Relaxed structures from a DFT study of interstitial Cr in Dy2O3 (Ia-3)

They can include metastable forms and reference structures, such as a clean host or a free molecule. Learned potentials proposed many of the starting structures, and made any amorphous part.

A periodic cell (CrDy32O48, charge +5, net moment 1 μB), relaxed in DD-RSH-CAM with forces of up to 0.28 eV/Å left:
81
Lattice="0 0 -10.5989 0 10.5989 0 10.5989 0 0" pbc="T T T"
Dy 5.381 10.584 -10.592
Dy 10.304 5.237 -10.467
O 1.714 6.542 -9.718
O 3.896 1.415 -9.478
O 6.805 3.894 -9.539
O 3.721 4.792 -9.473
O 9.111 9.265 -9.538
O 9.612 1.539 -9.259
O 1.278 3.9 -9.306
O 6.366 6.757 -9.304
O 4.284 9.147 -9.229
O 6.726 1.04 -9.081
O 1.387 9.548 -9.118
O 9.248 6.425 -9.028
Dy 5.449 2.532 -8.214
Dy 10.566 8.048 -8.226
Dy 8.318 0.014 -7.912
Dy 7.615 5.318 -7.91
Dy 3.022 10.581 -7.892
Dy 2.305 5.281 -7.667
Dy 0.021 2.618 -7.599
Dy 5.33 7.943 -7.635
O 1.395 1.032 -6.801
O 9.251 4.248 -6.847
O 3.972 6.305 -6.759
O 6.696 9.55 -6.814
O 4.289 1.482 -6.677
O 6.369 3.815 -6.672
O 1.084 6.805 -6.73
O 9.574 9.109 -6.669
O 9.146 1.394 -6.351
O 6.826 6.684 -6.362
O 3.839 9.204 -6.353
O 1.478 3.897 -6.275
Dy 2.669 2.257 -5.305
Dy 7.968 2.978 -5.304
Dy 5.401 5.315 -5.291
Dy 10.536 5.315 -5.318
Dy 2.669 7.657 -5.303
Dy 7.968 8.3 -5.303
Dy 0.009 10.593 -5.293
Dy 5.329 10.592 -5.316
O 6.79 1.393 -4.259
O 3.859 3.898 -4.335
O 1.499 9.205 -4.256
O 9.112 6.684 -4.246
O 1.049 1.482 -3.931
O 9.568 3.816 -3.937
O 4.254 6.803 -3.877
O 6.362 9.109 -3.94
O 3.943 1.032 -3.808
O 6.685 4.248 -3.762
O 1.366 6.306 -3.848
O 9.241 9.551 -3.796
Dy 5.317 2.619 -3.009
Dy 0.007 7.945 -2.973
Dy 3.033 5.281 -2.94
Dy 7.62 0.014 -2.696
Dy 8.319 5.318 -2.699
Dy 2.316 10.582 -2.716
Dy 10.486 2.532 -2.396
Dy 5.371 8.047 -2.383
O 6.687 6.424 -1.58
O 9.212 1.04 -1.527
O 3.951 9.547 -1.49
O 6.324 1.537 -1.35
O 1.055 9.147 -1.38
O 4.063 3.893 -1.307
O 9.569 6.756 -1.306
O 1.442 1.416 -1.129
O 9.129 3.893 -1.071
O 1.615 4.79 -1.135
O 6.825 9.265 -1.07
O 3.618 6.54 -0.888
Dy 5.628 5.237 -0.141
Dy 7.967 2.267 -0.006
Dy 2.671 2.684 -0.005
Cr 2.665 5.439 -0.002
Dy 7.968 7.694 -0.005
Dy 2.669 8.514 -0.004
Dy 10.556 10.584 -0.016

A periodic cell (CrDy32O48, charge +4, net moment 2 μB), relaxed in DD-RSH-CAM with forces of up to 0.28 eV/Å left:
81
Lattice="0 0 -10.5989 0 10.5989 0 10.5989 0 0" pbc="T T T"
Dy 2.692 3.052 -10.583
Dy 0.089 5.347 -10.597
Dy 5.274 5.349 -10.557
Dy 7.981 7.463 -10.578
Dy 2.694 8.244 -10.576
Dy 0.336 0.082 -10.471
Cr 8.054 10.555 -10.512
O 8.995 9.36 -9.639
O 3.84 1.419 -9.519
O 6.767 3.944 -9.463
O 1.544 6.663 -9.518
O 6.883 0.676 -9.38
O 9.366 1.401 -9.294
O 4.285 9.158 -9.26
O 1.039 3.786 -9.24
O 6.37 6.793 -9.199
O 9.264 6.38 -9.096
O 3.943 4.261 -9.048
O 1.412 9.505 -9.009
Dy 5.252 2.736 -8.222
Dy 0.071 7.898 -8.213
Dy 3.038 0.007 -7.889
Dy 2.336 5.308 -7.897
Dy 7.634 5.349 -7.873
Dy 8.329 0.039 -7.654
Dy 0.027 2.699 -7.586
Dy 5.323 7.983 -7.603
O 1.398 1.077 -6.819
O 9.259 4.289 -6.777
O 3.953 6.375 -6.791
O 6.366 3.832 -6.661
O 9.57 9.116 -6.683
O 6.679 9.603 -6.72
O 4.291 1.51 -6.649
O 1.073 6.81 -6.648
O 9.173 1.43 -6.261
O 1.499 3.927 -6.337
O 6.814 6.715 -6.321
O 3.829 9.243 -6.327
Dy 0.104 0.011 -5.287
Dy 5.267 0.012 -5.255
Dy 2.682 2.345 -5.281
Dy 7.981 3.062 -5.276
Dy 0.045 5.323 -5.264
Dy 5.318 5.325 -5.297
Dy 2.681 7.621 -5.281
Dy 7.981 8.274 -5.264
O 6.802 1.424 -4.296
O 3.846 3.943 -4.242
O 9.156 6.713 -4.231
O 1.542 9.243 -4.226
O 1.081 1.511 -3.907
O 9.601 3.83 -3.896
O 4.293 6.817 -3.911
O 6.707 4.299 -3.787
O 1.409 6.377 -3.773
O 6.398 9.123 -3.849
O 9.283 9.614 -3.817
O 3.965 1.083 -3.749
Dy 5.336 2.706 -2.98
Dy 0.044 7.986 -2.95
Dy 7.628 0.048 -2.847
Dy 2.349 0.006 -2.673
Dy 3.026 5.311 -2.664
Dy 8.335 5.348 -2.683
Dy 0.118 2.737 -2.334
Dy 5.298 7.892 -2.345
O 1.421 4.263 -1.509
O 6.704 6.38 -1.458
O 3.976 9.507 -1.548
O 9.596 6.794 -1.356
O 6.524 1.513 -1.322
O 4.317 3.813 -1.331
O 1.098 9.158 -1.295
O 9.092 0.676 -1.168
O 9.197 3.94 -1.094
O 1.551 1.421 -1.049
O 3.826 6.665 -1.04
O 7.037 9.413 -0.853
Dy 5.087 0.08 -0.094
Dy 7.957 2.642 -0.003

A periodic cell (CrDy32O48, charge +3, net moment 3 μB), relaxed in DD-RSH-CAM:
81
Lattice="0 0 -10.5989 0 10.5989 0 10.5989 0 0" pbc="T T T"
Dy 0.056 5.276 -10.594
O 3.817 1.382 -9.574
O 6.772 3.947 -9.618
O 1.516 6.664 -9.529
O 4.196 9.085 -9.265
O 8.861 9.144 -9.313
O 9.532 1.5 -9.235
O 1.067 3.789 -9.216
O 6.604 7.045 -9.155
O 6.651 1.105 -9.098
O 3.944 4.301 -9.134
O 1.357 9.604 -9.143
O 9.158 6.588 -8.855
Dy 5.259 2.674 -8.308
Dy 0.217 7.969 -8.238
Dy 2.989 0.033 -7.983
Dy 7.676 5.086 -7.984
Cr 7.958 7.943 -7.956
Dy 8.242 0.201 -7.928
Dy 2.329 5.254 -7.928
Dy 5.102 7.917 -7.673
Dy 0.059 2.613 -7.604
O 6.759 9.299 -7.056
O 1.375 0.987 -6.778
O 9.267 4.182 -6.814
O 3.962 6.282 -6.769
O 9.314 8.842 -6.757
O 4.251 1.498 -6.696
O 6.385 3.787 -6.677
O 7.058 6.743 -6.6
O 1.122 6.802 -6.647
O 3.802 9.222 -6.383
O 9.144 1.341 -6.294
O 1.501 3.905 -6.338
Dy 5.263 0.011 -5.318
Dy 2.652 2.293 -5.303
Dy 7.986 2.974 -5.267
Dy 5.32 5.247 -5.289
Dy 0.01 5.292 -5.305
Dy 2.689 7.592 -5.255
Dy 0.026 10.583 -5.259
Dy 7.932 8.226 -5.1
O 6.78 1.359 -4.314
O 3.843 3.922 -4.286
O 9.1 6.635 -4.194
O 1.513 9.204 -4.249
O 6.297 9.13 -3.96
O 1.03 1.459 -3.935
O 9.577 3.802 -3.918
O 4.316 6.765 -3.941
O 3.938 1.014 -3.841
O 6.698 4.236 -3.802
O 1.398 6.325 -3.815
O 9.237 9.515 -3.8
Dy 5.307 2.636 -3.007
Dy 0.049 7.916 -2.987
Dy 7.607 0.045 -2.687
Dy 3.009 5.29 -2.665
Dy 8.31 5.242 -2.626
Dy 2.309 10.596 -2.649
Dy 0.012 2.651 -2.306
Dy 5.269 7.971 -2.326
O 9.219 1.051 -1.511
O 1.38 4.273 -1.472
O 6.68 6.371 -1.513
O 3.921 9.562 -1.498
O 6.34 1.486 -1.395
O 4.288 3.828 -1.378
O 9.62 6.756 -1.353
O 1.002 9.121 -1.372
O 3.805 6.682 -1.065
O 6.817 9.251 -1.119
O 1.475 1.365 -1.027
O 9.137 3.928 -0.999
Dy 7.986 7.66 -0.213
Dy 5.291 5.303 -0.054
Dy 2.629 8.294 -0.058
Dy 10.596 0.039 -0.023
Dy 7.931 2.313 -0.046
Dy 2.667 2.994 -0.009
Dy 5.308 10.594 -0.007

A periodic cell (CrDy32O48, charge +1, net moment 1 μB), relaxed in DD-RSH-CAM:
81
Lattice="0 0 -10.5989 0 10.5989 0 10.5989 0 0" pbc="T T T"
Dy 2.643 2.991 -10.597
Dy -0.001 5.29 -10.568
Dy 5.287 10.592 -10.597
Dy 10.566 10.595 -10.592
O 3.795 1.373 -9.556
O 6.763 3.919 -9.582
O 1.506 6.656 -9.537
O 9.015 9.188 -9.431
O 9.535 1.503 -9.226
O 1.044 3.791 -9.209
O 6.453 6.864 -9.194
O 4.219 9.09 -9.24
O 6.645 1.062 -9.096
O 3.923 4.27 -9.106
O 1.362 9.577 -9.122
O 9.192 6.45 -9.017
Dy 5.269 2.652 -8.292
Dy 0.1 7.956 -8.26
Dy 2.978 0.006 -7.958
Dy 7.624 5.181 -7.962
Dy 8.259 0.096 -7.925
Dy 2.305 5.271 -7.93
Cr 7.941 7.938 -7.943
Dy 0.015 2.625 -7.595
Dy 5.183 7.92 -7.626
O 6.69 9.426 -6.87
O 1.361 1.008 -6.781
O 9.237 4.215 -6.792
O 3.921 6.299 -6.765
O 4.24 1.486 -6.678
O 6.347 3.774 -6.661
O 9.429 9.013 -6.693
O 1.065 6.787 -6.647
O 6.867 6.688 -6.456
O 9.12 1.359 -6.305
O 1.489 3.904 -6.332
O 3.777 9.22 -6.35
Dy 2.64 2.286 -5.29
Dy 7.956 2.975 -5.276
Dy 5.316 5.281 -5.295
Dy 10.595 5.284 -5.29
Dy 2.655 7.59 -5.27
Dy 5.284 10.586 -5.319
Dy 10.59 10.563 -5.287
Dy 7.923 8.256 -5.186
O 6.779 1.357 -4.276
O 3.815 3.919 -4.265
O 9.093 6.642 -4.221
O 1.49 9.204 -4.242
O 1.021 1.466 -3.924
O 9.553 3.792 -3.91
O 4.273 6.775 -3.925
O 6.303 9.117 -3.924
O 3.922 1.018 -3.817
O 6.676 4.237 -3.797
O 1.376 6.326 -3.797
O 9.224 9.531 -3.78
Dy 5.289 2.637 -2.997
Dy 0.01 7.924 -2.98
Dy 7.593 0.012 -2.657
Dy 2.994 5.285 -2.645
Dy 8.289 5.265 -2.631
Dy 2.289 10.591 -2.643
Dy 10.594 2.64 -2.292
Dy 5.274 7.952 -2.308
O 9.207 1.04 -1.492
O 1.361 4.26 -1.471
O 6.659 6.345 -1.508
O 3.907 9.55 -1.491
O 6.329 1.486 -1.378
O 4.263 3.811 -1.364
O 9.58 6.759 -1.364
O 1.01 9.101 -1.363
O 6.79 9.235 -1.067
O 1.469 1.359 -1.023
O 9.104 3.92 -1.013
O 3.794 6.673 -1.046
Dy 7.96 7.62 -0.102
Dy 7.927 2.303 -0.012
Dy 5.293 5.313 -0.002
Dy 2.629 8.287 -0.018

A periodic cell (CrDy32O48, net moment 4 μB), relaxed in DD-RSH-CAM with forces of up to 0.14 eV/Å left:
81
Lattice="0 0 -10.5989 0 10.5989 0 10.5989 0 0" pbc="T T T"
Dy 2.826 3.017 -10.588
Dy 5.335 5.32 -10.59
Dy 7.945 7.591 -10.592
Dy 2.692 8.253 -10.58
Dy 5.346 10.559 -10.59
Cr 0.354 2.279 -10.181
O 3.948 1.392 -9.625
O 6.805 3.932 -9.552
O 1.531 6.653 -9.536
O 9.068 9.193 -9.495
O 9.421 1.543 -9.155
O 0.999 3.918 -9.183
O 6.35 6.805 -9.219
O 4.25 9.119 -9.227
O 6.691 1.026 -9.093
O 3.959 4.262 -9.09
O 9.238 6.335 -9.114
O 1.357 9.433 -9.107
Dy 5.34 2.633 -8.277
Dy 0.002 7.903 -8.246
Dy 2.894 0.103 -8.057
Dy 2.322 5.289 -7.924
Dy 7.634 5.291 -7.943
Dy 8.289 10.596 -7.907
Dy 5.281 7.97 -7.607
Dy 0.065 2.587 -7.467
O 9.241 4.254 -6.772
O 3.941 6.348 -6.791
O 6.669 9.546 -6.786
O 4.244 1.504 -6.694
O 6.368 3.803 -6.667
O 1.065 6.776 -6.65
O 1.397 0.973 -6.645
O 9.557 9.078 -6.641
O 3.775 9.241 -6.371
O 9.132 1.35 -6.288
O 1.518 3.903 -6.306
O 6.805 6.669 -6.35
Dy 2.678 2.278 -5.268
Dy 7.955 2.989 -5.3
Dy 0.012 5.293 -5.292
Dy 5.314 5.299 -5.309
Dy 2.673 7.619 -5.302
Dy 7.941 8.274 -5.289
Dy 5.272 10.585 -5.331
Dy 0.012 10.555 -5.246
O 6.796 1.362 -4.277
O 3.834 3.919 -4.25
O 9.111 6.655 -4.255
O 1.519 9.206 -4.212
O 1.062 1.472 -3.9
O 9.554 3.804 -3.933
O 4.272 6.795 -3.933
O 6.335 9.102 -3.939
O 3.94 1.028 -3.792
O 6.691 4.253 -3.806
O 1.389 6.324 -3.798
O 9.227 9.512 -3.77
Dy 5.327 2.637 -3.011
Dy 0.015 7.918 -3.004
Dy 3.018 5.288 -2.662
Dy 7.612 10.589 -2.668
Dy 8.294 5.297 -2.65
Dy 2.328 10.591 -2.62
Dy 0.004 2.649 -2.365
Dy 5.314 7.945 -2.318
O 9.242 1.022 -1.488
O 1.414 4.232 -1.495
O 6.686 6.34 -1.496
O 3.952 9.533 -1.49
O 6.347 1.471 -1.393
O 4.339 3.821 -1.386
O 9.552 6.82 -1.376
O 1.09 9.039 -1.375
O 3.825 6.651 -1.05
O 6.837 9.208 -1.067
O 1.493 1.383 -1.049
O 9.119 3.93 -1.044
Dy 7.902 2.311 -0.022
Dy 0.038 5.359 -0.032
Dy 10.552 10.357 -0.037

A periodic cell (CrDy32O48, charge +2, net moment 2 μB), relaxed in DD-RSH-CAM:
81
Lattice="0 0 -10.5989 0 10.5989 0 10.5989 0 0" pbc="T T T"
Dy 10.567 0.011 -10.598
Dy 2.646 2.991 -10.596
Dy 0.013 5.284 -10.569
Dy 5.289 10.585 -10.595
O 3.794 1.371 -9.558
O 6.753 3.921 -9.596
O 1.499 6.662 -9.527
O 8.934 9.177 -9.365
O 9.524 1.51 -9.223
O 1.048 3.792 -9.205
O 6.507 6.921 -9.177
O 4.203 9.078 -9.243
O 6.641 1.082 -9.09
O 3.923 4.283 -9.113
O 1.35 9.585 -9.126
O 9.166 6.503 -8.94
Dy 5.247 2.655 -8.297
Dy 0.138 7.966 -8.246
Dy 2.975 0.011 -7.963
Dy 7.635 5.107 -7.972
Dy 8.248 0.17 -7.915
Dy 2.309 5.266 -7.924
Cr 7.941 7.938 -7.944
Dy 0.036 2.622 -7.59
Dy 5.146 7.91 -7.641
O 6.716 9.373 -6.947
O 1.361 0.994 -6.774
O 9.242 4.195 -6.797
O 3.933 6.292 -6.762
O 4.236 1.485 -6.682
O 6.358 3.767 -6.664
O 9.375 8.955 -6.711
O 1.081 6.798 -6.644
O 6.949 6.7 -6.523
O 3.784 9.214 -6.36
O 9.13 1.356 -6.291
O 1.489 3.907 -6.329
Dy 2.638 2.287 -5.291
Dy 7.965 2.972 -5.259
Dy 5.315 5.266 -5.289
Dy 10.593 5.29 -5.293
Dy 2.664 7.589 -5.257
Dy -0.001 10.561 -5.274
Dy 5.271 10.592 -5.318
Dy 7.92 8.245 -5.147
O 6.775 1.353 -4.288
O 3.826 3.918 -4.272
O 9.088 6.642 -4.204
O 1.494 9.201 -4.237
O 1.018 1.459 -3.923
O 9.559 3.799 -3.907
O 4.287 6.766 -3.929
O 6.296 9.117 -3.938
O 3.924 1.012 -3.826
O 6.68 4.235 -3.793
O 1.378 6.323 -3.8
O 9.222 9.52 -3.783
Dy 5.291 2.633 -2.995
Dy 0.02 7.918 -2.975
Dy 7.592 0.021 -2.665
Dy 2.993 5.284 -2.65
Dy 8.291 5.256 -2.624
Dy 2.29 10.592 -2.638
Dy 10.592 2.644 -2.293
Dy 5.264 7.958 -2.313
O 9.203 1.043 -1.495
O 1.36 4.266 -1.462
O 6.661 6.356 -1.505
O 3.906 9.553 -1.488
O 6.324 1.478 -1.381
O 4.266 3.818 -1.365
O 0.997 9.11 -1.359
O 9.587 6.759 -1.35
O 3.79 6.675 -1.051
O 6.795 9.235 -1.084
O 1.458 1.359 -1.016
O 9.108 3.924 -1.001
Dy 7.962 7.632 -0.141
Dy 7.917 2.305 -0.029
Dy 5.285 5.314 -0.014
Dy 2.62 8.287 -0.03

A periodic cell (CrDy32O48, charge +2, net moment 4 μB), relaxed in DD-RSH-CAM with forces of up to 0.16 eV/Å left:
81
Lattice="0 0 -10.5989 0 10.5989 0 10.5989 0 0" pbc="T T T"
Dy 2.629 2.986 -10.596
Dy 0.004 5.291 -10.568
Dy 5.29 10.591 -10.593
O 3.792 1.367 -9.561
O 6.741 3.89 -9.605
O 1.488 6.671 -9.518
O 6.364 6.806 -9.266
O 8.914 9.147 -9.33
O 9.534 1.497 -9.217
O 1.034 3.805 -9.206
O 4.201 9.086 -9.247
O 6.649 1.066 -9.078
O 3.91 4.266 -9.119
O 1.35 9.585 -9.123
O 9.133 6.521 -8.939
Dy 5.243 2.644 -8.3
Dy 0.16 7.983 -8.222
Dy 2.976 0.015 -7.961
Dy 7.607 5.102 -7.995
Dy 8.275 0.175 -7.892
Dy 2.308 5.262 -7.926
Cr 7.941 7.938 -7.943
Dy 5.124 7.893 -7.665
Dy 0.041 2.633 -7.587
O 6.749 9.356 -6.948
O 1.374 1.012 -6.768
O 9.234 4.211 -6.809
O 3.934 6.292 -6.764
O 4.25 1.472 -6.681
O 6.348 3.78 -6.67
O 6.968 6.729 -6.557
O 1.083 6.79 -6.64
O 9.519 9.07 -6.621
O 3.796 9.205 -6.369
O 9.141 1.388 -6.282
O 1.491 3.91 -6.326
Dy 2.654 2.291 -5.291
Dy 7.964 2.985 -5.265
Dy 5.315 5.272 -5.286
Dy 10.593 5.286 -5.294
Dy 2.659 7.594 -5.253
Dy 0.015 10.592 -5.251
Dy 5.28 10.585 -5.319
Dy 7.977 8.281 -5.13
O 6.785 1.35 -4.296
O 3.837 3.923 -4.284
O 9.091 6.646 -4.21
O 1.509 9.211 -4.221
O 1.058 1.5 -3.896
O 9.557 3.8 -3.907
O 4.281 6.769 -3.936
O 6.317 9.106 -3.943
O 3.937 1.004 -3.828
O 6.68 4.239 -3.799
O 1.373 6.322 -3.803
O 9.236 9.533 -3.745
Dy 5.29 2.628 -3.003
Dy 0.03 7.921 -2.968
Dy 7.588 0.022 -2.658
Dy 2.983 5.274 -2.657
Dy 2.3 0.004 -2.631
Dy 8.294 5.255 -2.63
Dy 10.592 2.649 -2.285
Dy 5.254 7.955 -2.321
O 9.203 1.039 -1.489
O 1.347 4.273 -1.46
O 6.646 6.343 -1.543
O 3.911 9.554 -1.485
O 6.325 1.478 -1.382
O 4.226 3.778 -1.392
O 1.003 9.107 -1.353
O 9.566 6.77 -1.345
O 3.775 6.665 -1.067
O 6.791 9.23 -1.078
O 1.447 1.355 -1.004
O 9.098 3.927 -0.992
Dy 7.905 7.596 -0.158
Dy 10.567 0.005 -0.002
Dy 7.919 2.292 -0.023
Dy 5.268 5.284 -0.037
Dy 2.624 8.282 -0.036

A periodic cell (CrDy32O48), relaxed in DD-RSH-CAM:
81
Lattice="0 0 -10.5989 0 10.5989 0 10.5989 0 0" pbc="T T T"
Dy 5.312 5.31 -10.589
Dy 10.59 5.312 -10.587
Dy 5.307 10.591 -10.591
Dy 10.587 10.588 -10.585
O 3.803 1.383 -9.555
O 6.79 3.921 -9.572
O 1.506 6.656 -9.546
O 9.104 9.189 -9.469
O 9.547 1.505 -9.241
O 1.041 3.8 -9.223
O 6.429 6.792 -9.189
O 4.214 9.108 -9.25
O 6.648 1.084 -9.109
O 3.927 4.265 -9.108
O 9.189 6.427 -9.104
O 1.377 9.572 -9.108
Dy 5.289 2.665 -8.291
Dy 0.057 7.929 -8.253
Dy 2.986 0.014 -7.957
Dy 8.252 0.057 -7.966
Dy 7.644 5.241 -7.93
Dy 2.314 5.283 -7.939
Cr 7.949 7.948 -7.948
Dy 0.009 2.631 -7.605
Dy 5.24 7.967 -7.645
O 1.371 1.032 -6.788
O 9.249 4.213 -6.788
O 3.921 6.324 -6.789
O 6.708 9.468 -6.793
O 4.257 1.497 -6.674
O 6.351 3.792 -6.657
O 9.47 9.104 -6.708
O 1.084 6.787 -6.648
O 6.792 6.708 -6.427
O 3.793 9.239 -6.35
O 9.108 1.377 -6.325
O 1.495 3.915 -6.342
Dy 2.652 2.3 -5.298
Dy 7.958 2.984 -5.284
Dy 5.31 5.307 -5.312
Dy 10.591 5.305 -5.306
Dy 2.666 7.605 -5.287
Dy 5.308 10.585 -5.311
Dy 10.584 10.587 -5.308
Dy 7.967 8.252 -5.241
O 6.789 1.37 -4.266
O 3.812 3.929 -4.263
O 1.497 9.223 -4.258
O 9.109 6.648 -4.213
O 1.036 1.485 -3.93
O 9.556 3.802 -3.916
O 4.267 6.788 -3.927
O 6.325 9.108 -3.921
O 3.93 1.034 -3.812
O 6.674 4.257 -3.801
O 1.383 6.34 -3.803
O 9.241 9.545 -3.793
Dy 5.299 2.651 -2.999
Dy 0.015 7.938 -2.984
Dy 2.3 -0.001 -2.651
Dy 7.607 0.01 -2.666
Dy 2.998 5.298 -2.647
Dy 8.291 5.287 -2.632
Dy -0.001 2.647 -2.301
Dy 5.283 7.958 -2.313
O 9.223 1.04 -1.496
O 1.368 4.262 -1.486
O 6.657 6.35 -1.505
O 3.916 9.556 -1.495
O 6.341 1.495 -1.383
O 4.264 3.812 -1.369
O 9.572 6.788 -1.377
O 1.032 9.108 -1.371
O 6.788 9.249 -1.085
O 1.486 1.368 -1.035
O 9.109 3.926 -1.031
O 3.801 6.673 -1.041
Dy 7.931 7.644 -0.057
Dy 7.939 2.313 -0.015
Dy 2.647 2.998 0
Dy 2.632 8.29 -0.011

A periodic cell (CrDy32O48, net moment 4 μB), relaxed in DD-RSH-CAM with forces of up to 0.12 eV/Å left:
81
Lattice="0 0 -10.5989 0 10.5989 0 10.5989 0 0" pbc="T T T"
Dy 5.307 5.309 -10.59
Dy 5.308 10.589 -10.589
Dy 10.587 10.59 -10.59
O 3.809 1.372 -9.554
O 6.8 3.93 -9.561
O 1.508 6.658 -9.547
O 9.07 9.217 -9.52
O 9.555 1.516 -9.232
O 1.065 3.79 -9.23
O 9.2 6.354 -9.197
O 6.378 6.826 -9.216
O 4.228 9.102 -9.231
O 6.666 1.07 -9.103
O 3.937 4.259 -9.106
O 1.367 9.561 -9.097
Dy 5.295 2.658 -8.293
Dy 0.063 7.9 -8.252
Dy 2.981 0.012 -7.954
Cr 7.944 7.953 -7.953
Dy 8.303 0.13 -7.93
Dy 7.645 5.235 -7.901
Dy 2.32 5.278 -7.939
Dy 0.034 2.647 -7.601
Dy 5.168 7.929 -7.594
O 1.385 1.043 -6.783
O 9.219 4.154 -6.818
O 3.91 6.308 -6.769
O 6.68 9.52 -6.827
O 4.253 1.502 -6.673
O 6.35 3.79 -6.658
O 1.144 6.818 -6.678
O 9.543 9.197 -6.698
O 6.699 6.697 -6.353
O 9.128 1.388 -6.309
O 1.478 3.941 -6.347
O 3.782 9.231 -6.342
Dy 10.501 5.395 -5.396
Dy 2.643 2.322 -5.291
Dy 7.958 2.977 -5.279
Dy 5.299 5.29 -5.284
Dy 2.651 7.601 -5.264
Dy 0.014 10.598 -5.29
Dy 5.306 10.589 -5.31
Dy 7.996 8.251 -5.235
O 6.79 1.361 -4.26
O 3.799 3.92 -4.242
O 9.079 6.678 -4.154
O 1.507 9.229 -4.234
O 1.056 1.498 -3.921
O 9.55 3.82 -3.942
O 4.255 6.782 -3.914
O 6.336 9.097 -3.931
O 3.93 1.033 -3.812
O 6.668 4.233 -3.791
O 1.357 6.347 -3.821
O 9.239 9.546 -3.791
Dy 5.287 2.639 -2.986
Dy 0.02 7.939 -2.978
Dy 7.604 0.003 -2.659
Dy 2.975 5.29 -2.655
Dy 2.312 0.011 -2.64
Dy 8.295 5.264 -2.647
Dy 0.007 2.655 -2.323
Dy 5.285 7.953 -2.317
O 9.224 1.045 -1.502
O 1.378 4.241 -1.499
O 6.665 6.343 -1.516
O 3.926 9.554 -1.489
O 6.343 1.488 -1.372
O 4.265 3.812 -1.368
O 9.588 6.768 -1.388
O 1.038 9.106 -1.361
O 6.794 9.231 -1.071
O 1.486 1.368 -1.034
O 9.115 3.913 -1.043
O 3.796 6.672 -1.045
Dy 7.968 7.594 -0.13
Dy 7.944 2.317 -0.012
Dy 2.659 2.986 -0.012
Dy 0.008 5.284 0.001
Dy 2.64 8.293 -0.004

A periodic cell (CrDy32O48, charge +1, net moment 3 μB), relaxed in DD-RSH-CAM:
81
Lattice="0 0 -10.5989 0 10.5989 0 10.5989 0 0" pbc="T T T"
Dy 2.621 2.983 -10.591
Dy 10.585 5.303 -10.555
Dy 5.295 10.589 -10.588
Dy 10.552 10.581 -10.589
O 3.789 1.364 -9.558
O 6.737 3.875 -9.609
O 1.491 6.667 -9.522
O 8.964 9.173 -9.374
O 6.319 6.737 -9.28
O 9.548 1.504 -9.221
O 1.03 3.811 -9.204
O 4.211 9.095 -9.245
O 6.654 1.053 -9.081
O 3.906 4.249 -9.117
O 1.348 9.575 -9.118
O 9.135 6.482 -8.993
Dy 5.259 2.638 -8.299
Dy 0.103 7.968 -8.223
Dy 2.971 0.004 -7.957
Dy 7.591 5.153 -8.005
Dy 8.291 0.125 -7.882
Dy 2.312 5.274 -7.93
Cr 7.941 7.938 -7.944
Dy 5.18 7.908 -7.664
Dy 0.024 2.639 -7.588
O 6.747 9.394 -6.894
O 1.378 1.028 -6.77
O 9.228 4.225 -6.806
O 3.936 6.301 -6.769
O 4.253 1.466 -6.683
O 6.335 3.773 -6.666
O 1.073 6.781 -6.642
O 9.564 9.14 -6.607
O 6.919 6.704 -6.513
O 3.792 9.209 -6.365
O 9.146 1.403 -6.278
O 1.495 3.914 -6.329
Dy 0.018 0.007 -5.251
Dy 2.663 2.295 -5.296
Dy 7.955 2.99 -5.279
Dy 5.33 5.295 -5.299
Dy 10.587 5.287 -5.3
Dy 2.656 7.598 -5.271
Dy 5.297 10.574 -5.332
Dy 7.985 8.284 -5.173
O 6.79 1.351 -4.288
O 3.838 3.926 -4.287
O 9.096 6.65 -4.215
O 1.515 9.216 -4.216
O 1.075 1.516 -3.889
O 9.554 3.798 -3.907
O 4.265 6.776 -3.935
O 6.327 9.098 -3.939
O 3.944 1.002 -3.828
O 6.679 4.243 -3.797
O 1.369 6.327 -3.804
O 9.238 9.538 -3.747
Dy 5.294 2.629 -3.009
Dy 0.024 7.928 -2.967
Dy 7.589 0.012 -2.657
Dy 2.979 5.271 -2.662
Dy 2.305 0.006 -2.626
Dy 8.293 5.265 -2.631
Dy 10.589 2.648 -2.279
Dy 5.26 7.948 -2.322
O 9.204 1.034 -1.491
O 1.34 4.275 -1.46
O 6.644 6.338 -1.541
O 3.915 9.549 -1.484
O 6.329 1.48 -1.381
O 4.209 3.762 -1.399
O 1.018 9.1 -1.353
O 9.555 6.778 -1.349
O 3.769 6.66 -1.073
O 6.786 9.226 -1.073
O 1.446 1.352 -1.001
O 9.093 3.927 -1.001
Dy 7.898 7.592 -0.116
Dy 7.927 2.287 -0.01
Dy 5.266 5.27 -0.037
Dy 2.628 8.278 -0.017
